Simulation summary

AlTaSe<sub>4</sub> (P-6m2)
functional: PBE+D3(BJ)
cell volume per atom: 20.9 Å^3/atom

rock-salt TmAs (Fm-3m)
functional: r²SCAN
cell volume per atom: 24.2 Å^3/atom
measured: volume 23.28 Å³/atom (diffraction)

SeS<sub>2</sub> (selenium disulfide) (C2), +2% biaxial strain in the (010) plane
functional: PBE+D3(BJ)
cell volume per atom: 24.1 Å^3/atom

GaAlPAs (Pmm2), -0.8% uniaxial strain along [010]
functional: PET-OMAD-S (machine-learned potential)
cell volume per atom: 21.4 Å^3/atom

Ba<sub>2</sub>ZrTiO<sub>6</sub> (Fm-3m), +1% uniaxial strain along [001]
functional: rigid-ion Morse (force field)
cell volume per atom: 13.8 Å^3/atom

WRuIrPt (Pmm2)
functional: GGA-PBE
cell volume per atom: 14.9 Å^3/atom

fluorite-type platinum dialuminide (Fm-3m)
functional: GGA-PBE
cell volume per atom: 17.8 Å^3/atom
measured: volume 17.20 Å³/atom (diffraction)

Ge<sub>3</sub>N<sub>4</sub> (germanium(IV) nitride) (I-43d)
functional: GGA-PBE
cell volume per atom: 11.7 Å^3/atom

HfSi<sub>2</sub>O<sub>6</sub> (C2)
functional: GGA-PBEsol
cell volume per atom: 15.5 Å^3/atom

Ti4ZnSiC2 (P-6m2)
functional: r²SCAN
cell volume per atom: 13.3 Å^3/atom

LiNbO3-type lithium tantalate, +1% biaxial strain in the (0001) plane
functional: PET-MAD-S 1.6 (machine-learned potential)
cell volume per atom: 10.6 Å^3/atom
measured: unstrained LiTaO3 (R3c): volume 10.57 Å³/atom (293 K, diffraction)

SiC (silicon carbide) (P3m1), -3% biaxial strain in the (10-10) plane
functional: GGA-PBE
cell volume per atom: 10.0 Å^3/atom
measured: unstrained SiC (R3m): volume 10.33 Å³/atom (diffraction)

W3MoO12 (I4mm)
functional: PET-OMat-S (machine-learned potential)
cell volume per atom: 14.3 Å^3/atom

NbW<sub>2</sub>Mo (Imm2)
functional: GGA-PBE
cell volume per atom: 16.4 Å^3/atom

K<sub>2</sub>PtC<sub>2</sub> (P-3m1)
functional: DFT-LDA
cell volume per atom: 22.0 Å^3/atom

CoNiSi<sub>2</sub> (Pmc2<sub>1</sub>), at 3 GPa
functional: GGA-PBE
cell volume per atom: 11.8 Å^3/atom